DFT results

| compound | space group | case | method | calculated lowest direct bandgap [eV] | hole effective mass (harmonic mean over directions) [mₑ] | measured |
|---|---|---|---|---|---|---|
| ZnTe | R-3m | sheet, 3 layers | HISS | 2.121 | 0.311 | bulk ZnTe (F-43m): band gap 2.39 eV (2 K) |